First-principles data

Experimentally, unstrained FeTe2 (Pnnm) has a volume of 21.44 Å³/atom (diffraction). PET-OMat-S (machine-learned potential) predicts that marcasite FeTe2 (space group Pnnm, No. 58) (uniaxially strained by -3% along [010]) has an atomic volume of 20.9 Å³ per atom.

GFN1-xTB (tight binding) gives ordered AgCl0.5Br0.5 (space group Amm2, No. 38) an atomic volume of 23.4 Å³ per atom.

Measurements on Na6PbO5 (I4mm) find a volume of 13.72 Å³/atom (diffraction). WC gives sodium lead oxide (Na6PbO5) (space group I4mm, No. 107) an atomic volume of 14.1 Å³ per atom.

DFT-LDA gives Mn6InSnC2 (space group P4/mmm) an atomic volume of 11.2 Å³ per atom.

r2SCAN meta-GGA predicts that TiSnO4 (space group Cmmm) has an atomic volume of 11.3 Å³ per atom.

GFN1-xTB (tight binding) predicts that ordered W0.5Mo0.5Se2 (space group P-6m2, No. 187) ((0001)-plane biaxial strain: +2.4%) has an atomic volume of 20.2 Å³ per atom.

PET-MAD-S 1.6 (machine-learned potential) predicts that ReHfS2Te2 (space group Imm2, No. 44) ((001)-plane biaxial strain: +1%) has an atomic volume of 24.8 Å³ per atom.

Experimentally, HfO2 (P21/c) has a volume of 11.53 Å³/atom (diffraction). CHGNet 0.3.0+D3(BJ) (machine-learned potential) predicts that tetragonal HfO2 has an atomic volume of 11.1 Å³ per atom.

Measurements on unstrained MnSe (P63mc) find a volume of 24.70 Å³/atom (diffraction). MACE-MPA-0 (machine-learned potential) gives manganese selenide (MnSe) (space group R-3m, No. 166) ((0001)-plane biaxial strain: +2%) an atomic volume of 20.5 Å³ per atom.

r2SCAN+SOC gives cadmium gallium nitride (Cd3GaN) (space group Pm-3m, No. 221) an atomic volume of 19.2 Å³ per atom.

GFN1-xTB (tight binding) predicts that ordered Sn0.1Si0.4Ge0.5 (space group R3m, No. 160) has an atomic volume of 24.0 Å³ per atom.

PET-OMat-S (machine-learned potential) gives ZrNbZn2 intermetallic (space group Amm2, No. 38) an atomic volume of 17.7 Å³ per atom.

PET-MAD-S 1.6+D3(BJ) (machine-learned potential) predicts that TaVSe5 (space group Pm) (at 1.5 GPa) has an atomic volume of 25.1 Å³ per atom.

PBEsol+D3(BJ) predicts that SrGa2 intermetallic (space group P6/mmm, No. 191) has an atomic volume of 24.2 Å³ per atom.

vdW-DF-cx gives SnMnO2Br2 (space group Pmm2, No. 25) an atomic volume of 20.2 Å³ per atom.

GGA-PBEsol predicts that VSi3C4 (space group P3m1, No. 156) has an atomic volume of 10.7 Å³ per atom.

PBE+D3(BJ) predicts that Bi2O2S (space group R-3m, No. 166) has an atomic volume of 19.4 Å³ per atom.

GGA-PBE gives ordered Ta0.5Nb0.5P (space group Imm2, No. 44) ((001)-plane biaxial strain: +2%) an atomic volume of 16.3 Å³ per atom.

GGA-PBEsol gives ZrSiSe4 (space group P-4m2, No. 115) an atomic volume of 22.3 Å³ per atom.

GGA-PBE predicts that elpasolite Cs2KInF6 (space group Fm-3m) has an atomic volume of 21.1 Å³ per atom.

CHGNet 0.3.0+D3(BJ) (machine-learned potential) predicts that cadmium gallium tin oxide (CdGa2SnO6) (space group P-3m1, No. 164) has an atomic volume of 12.4 Å³ per atom.

CHGNet 0.3.0 (machine-learned potential) predicts that iron nickel oxide (FeNiO2) (space group C2/m, No. 12) (uniaxially strained by -2.25% along [010]) (remark: doubtful: it relaxed to a cell whose proportions differ from the given one's by over 8%) has an atomic volume of 9.8 Å³ per atom.

PET-OMAD-S (machine-learned potential) predicts that NaLiGe2Ta2O10 (space group C2, No. 5) has an atomic volume of 12.5 Å³ per atom.

SevenNet-0 (machine-learned potential) gives MoPtNi intermetallic (space group Imm2, No. 44) (uniaxially strained by +2% along [001]) an atomic volume of 13.9 Å³ per atom.